Computed values

At the r²SCAN level, CaNiAu5As3 in P21/c, No. 14 shows a heat of formation of -0.3 eV atom⁻¹.
At the r2SCAN+rVV10 level, ZnSnO in P3m1, No. 156 shows a heat of formation of -1.0 eV atom⁻¹.
According to r²SCAN, the (111) surface plane of MnP-type NiGe (without spin polarization) has a vacuum work function of 4.7 eV.
At the r²SCAN level, V3Rh5 in Amm2, No. 38 shows a D_calc of 10.28 g/cm^3, an atomization energy per atom of 5.57 eV atom⁻¹ and a density of states at the Fermi level of 0.602 per eV per atom.
According to r²SCAN, SrInAlO4 in P1, No. 1 has a heat of formation of -2.7 eV atom⁻¹.
According to HSE06, KPb4B3N6 in Im-3m, No. 229 has a computed bandgap of 0.0 eV.
At the r²SCAN level, Mg3B2N4 in P42/nnm, No. 134 shows a heat of formation of -1.0 eV atom⁻¹.
According to r2SCAN+rVV10, GeIr2O7 in P-421m, No. 113 has a cell volume per atom of 11 Å3/atom.
At the r²SCAN level, the (331) surface plane of Ga8GeAs6Te in F-43m, No. 216 (remark: may be polar) shows a γ_surf of 0.8 J/m².
At the r2SCAN+rVV10 level, AuTaSe in P2/m, No. 10 shows a computed bandgap of 0.0 eV.
At the r²SCAN level, BaLa2Ga2As4 in P21/c shows a cell volume per atom of 28 Å3/atom.
At the HSE06 level, spinel MnCr2S4 in Fd-3m, No. 227 shows a computed Eg (direct) of 2.58 eV.
At the r²SCAN level, NaSrSb in F-43m, No. 216 shows a D_calc of 3.47 g/cm^3, an E_compound − E_competing phases of 51 meV atom⁻¹ and an atomization energy per atom of 2.79 eV atom⁻¹.
At the r2SCAN+U level, InTi2RuO5 in P21/m shows a heat of formation of -2.5 eV atom⁻¹.
At the r²SCAN level, LuIrO4 in P21/c shows a D_calc of 9.80 g/cm^3, an E_compound − E_competing phases of 82 meV atom⁻¹, an atomization energy per atom of 5.82 eV atom⁻¹ and a density of states at the Fermi level of 0.43 per eV per atom.
According to diffusion Monte Carlo on cohesion (with LDA's fixed nodes), AlSb in F-43m has an E_coh (DMC) of 3.37 eV atom⁻¹. Measurements on it find a cohesive energy of 694 kJ/mol, or 3.6 eV per atom (zincblende, 298 K, atomization enthalpy from thermochemical data).
According to r²SCAN, MnCoAs in Pnma, No. 62 has a K0 of 90 GPa.
According to r2SCAN+U+rVV10, Mg2GeSiO6 in I212121 (no spin) has a cell volume per atom of 10 Å3/atom.
According to PBEsol+DMFT at 600 K with a fixed double counting, paramagnetic, ScZrMnB6 in Pbam (double counting: fixed, kelvin: 600) has a band gap of the paramagnetic state from DMFT of 0.0 eV, a DMFT mass enhancement of 1.20, a Sommerfeld coefficient γ per formula unit from DMFT of 4.4 mJ/(mol K²), a largest long-lived local moment of the paramagnet along a single axis from dynamical mean-field theory of 0.30 μB and a highest DMFT-calculated instantaneous local moment along the quantization axis of 1.88 μB.
At the r²SCAN level, Hf3MoN6 in P21/m shows a net magnetic moment μ of 0.0 μB/atom.
According to the RPA on formation and cohesion (on r2SCAN's orbitals), YNi2 in Fd-3m, No. 227 has a formation energy E_f at the RPA level of -0.38 eV atom⁻¹ and a RPA cohesive energy of 4.64 eV atom⁻¹.
According to r2SCANh, Sr2SiS4 in P21, No. 4 has a heat of formation of -1.8 eV atom⁻¹.
According to r²SCAN, Sc2Ag3Ge3 in Amm2, No. 38 has a cell volume per atom of 18 Å3/atom.
At the r²SCAN level, the (001) surface plane of Th2Se3 in P42/nmc, No. 137 shows a vacuum work function of 3.5 eV.
At the r2SCAN+U level, Co5AsO8 in R-3m, No. 166 shows a net magnetic moment μ of 0.1 μB/atom.
According to r2SCAN+rVV10, the (011) surface plane of α-MgSO4 has a γ_surf of 0.8 J/m².
At the LDA level, the (0001) surface plane of VSe2 in P-3m1, No. 164 shows a vacuum work function of 5.3 eV. In the lab, VSe2 (P-3m1) shows a work function of 5 eV (film, 1 layer, 300 K, synchrotron photoemission).
At the r2SCAN+U level, InAl2TiO6 in P63/m, No. 176 shows a cell volume per atom of 12 Å3/atom.
At the r²SCAN level, B1 ScSb shows a D_calc of 5.44 g/cm^3, an E_compound − E_competing phases of -209 meV atom⁻¹, an atomization energy per atom of 4.41 eV atom⁻¹ and a density of states at the Fermi level of 0.14 per eV per atom. Measurements on ScSb (Fm-3m) find a cohesive energy of 774 kJ/mol (heats of formation).
At the r²SCAN level, Y5C3P in P2/m, No. 10 shows a D_calc of 4.87 g/cm^3, an E_compound − E_competing phases of 62 meV atom⁻¹, an atomization energy per atom of 5.90 eV atom⁻¹ and a density of states at the Fermi level of 0.13 per eV per atom.
According to r²SCAN, HfNi3 in Pm-3m, No. 221 has a D_calc of 11.67 g/cm^3, an E_compound − E_competing phases of 34 meV atom⁻¹, an atomization energy per atom of 5.55 eV atom⁻¹ and a density of states at the Fermi level of 0.15 per eV per atom.
According to r²SCAN, BaFe2P4 in I4/mmm, No. 139 has a D_calc of 4.97 g/cm^3, an E_compound − E_competing phases of 118 meV atom⁻¹, an atomization energy per atom of 4.13 eV atom⁻¹ and a density of states at the Fermi level of 0.66 per eV per atom.